Computed values

[PBEsol] Ag2InSn (space group P21/m), (010) surface, 9.8 Å film: DOS near EF (about ±0.2 eV) = 0.388 states/eV per atom
[PBE] Si4GeC3 (space group Cm), neutral C vacancy (site 3 of 3), 32-atom cell: DOS near EF (about ±0.4 eV) = 0.107 states/eV per atom
[PET-OMat-S (machine-learned potential)] CaGeSi (space group No. 160): mean atomic volume = 23 A^3/atom
[LDA] ZrVSi (space group No. 129): DOS near EF (about ±0.2 eV) = 0.506 states/eV per atom
[PBE] Na (space group No. 223): cell length a = 6.689 angstrom, ρ = 1.020 g/cc, average nearest-neighbor distance ⟨dNN⟩ = 3.443 angstrom, mean separation ⟨d⟩ between sodium and its 12 closest neighbors = 3.824 angstrom; vs experiment: Na (Im-3m): density = 0.971 g/cm³ (at STP)
[PET-OMat-S+D3(BJ) (machine-learned potential)] BiNbC2 (space group No. 160): mean atomic volume = 18 A^3/atom
[LDA] KScO2 (space group R-3m), (11-20) surface, 7.9 Å film: calculated VBM–CBM gap = 2.7 eV
[r2SCAN] ordered Ge1.5Si1.5N4 (space group No. 5), O_{N} (site 1 of 4), 12.5% O substitution: highest spin moment of any atom = 0.358 μ_B
[WC] cubic Ag2O, (111) face, 8.2 Å thin film: conduction band minimum below the vacuum level = 4.5 eV
[PBE+D3(BJ)] WMo2VS8 (space group No. 8), neutral W_{Mo} (site 1 of 2), 24-atom supercell: average outward breathing displacement of the defect's nearest neighbours = 0.000 angstrom, largest host-atom relaxation distance = 0.007 angstrom
[PBE] PtSeTe (space group No. 156), (11-20) face, 3.9 Å thin film: conduction band minimum below the vacuum level = 4.1 eV
[SevenNet-0 (machine-learned potential)] Na4GeO3 (space group No. 9): formation energy = -1.5 eV per atom
[LDA] α-cristobalite-like CO2 (space group No. 92), (100) face, 9.9 Å thin film: E_surf = 0.6 J/m²
[PBE] RuFe2Ni (space group No. 123), (110) face, 4.2 Å thin film: E_surf = 2.0 J/m²
[PBE+D3(BJ)] Cd2HgSSe2 (space group No. 44), (100) face, 4.3 Å thin film (remark: doubtful: it includes the strain energy of another functional's geometry): E_surf = 0.4 J/m²
[PBEsol] SnGeTe2 (space group Cm), (010) surface, 4.3 Å film: E_surf = 0.3 J/m²
[PBE] Ga7P6As (space group No. 8): cell length a = 6.782 angstrom, b lattice parameter = 27.41 angstrom, c lattice constant = 3.919 angstrom
[HSEsol] galaxite (MnAl2O4): calculated largest energy gap near the Fermi level = 4.603 eV, calculated energy separation between the highest filled and lowest empty states = 4.603 eV, highest spin moment of any atom = 4.487 μ_B; vs experiment: ordered moment = 3.58 μB (spinel, for Mn, 4.2 K, tetrahedral site, inversion 0.042, not corrected for inversion, neutron diffraction)
[PBEsol] TaMoCo6 (space group No. 123), Sc_{Ta}, 1-in-4 replacement: ΔE_sub = 0.3 eV
[HSE06@PBE] beta-Ge3N4 (space group No. 176), (0001) face, 7.7 Å thin film: calculated VBM–CBM gap = 2.0 eV
[LDA] α-SnSe (space group Pnma), sheet, 2 layers: conduction band minimum below the vacuum level = 3.8 eV; vs experiment: SnSe (orthorhombic (GeS-type, Pnma)): electron affinity = 4.03 eV ((100) face, photoemission plus optical absorption)
[PET-OMat-S (machine-learned potential)] C4Si (space group R-3m), neutral C-on-Si antisite, 70-atom cell, C-rich: defect formation enthalpy ΔHf = 1.8 eV
[PBE] Fe2SbAsS2 (space group No. 7), (010) face, 5.8 Å thin film (remark: doubtful): E_surf = 0.9 J/m²
[PBEsol] PtAu (space group No. 166), (10-10) face, 4.9 Å thin film: E_surf = 1.5 J/m²
[HSEsol] Mg3ZnO4 (space group R-3m), H substituting for O (next to 3 Mg and 3 Zn), 1 in 16 (remark: doubtful): total magnetization of the cell = 0.500 μ_B, highest spin moment of any atom = 0.041 μ_B
[LDA] CsKCl2 (space group Cmcm): conduction-band effective mass = 0.43 mₑ
[HSE06@PBE] ordered GaP0.4As0.6 (space group No. 44), (100) face, 7.9 Å thin film: ionisation energy = 5.5 eV
[PET-MAD-S 1.6+D3(BJ) (machine-learned potential)] BiSbS2I2 (space group No. 26): B0 = 21 GPa
[PET-OMat-S (machine-learned potential)] BN (space group I-4m2), neutral N vacancy, under -2% of biaxial strain in the (001) plane, 32-atom cell, N-rich: defect formation enthalpy ΔHf = 5.2 eV
[PBE] shandite-type Co3Sn2S2: magnetic moment = 0.1 μ_B/atom; vs experiment: saturation moment per atom = 0.124 μB (shandite, single crystal)
[LDA] Ti2ZrCN2 (space group No. 107), (110) face, 8.7 Å thin film: WF = 3.3 eV
[RPBE] Cs2FeCdC6N6 (space group No. 225), neutral V_{Cs}, 32-atom cell, chemical potentials of the pure elements (remark: doubtful: it includes the strain energy of another functional's geometry): defect formation enthalpy ΔHf = 4.4 eV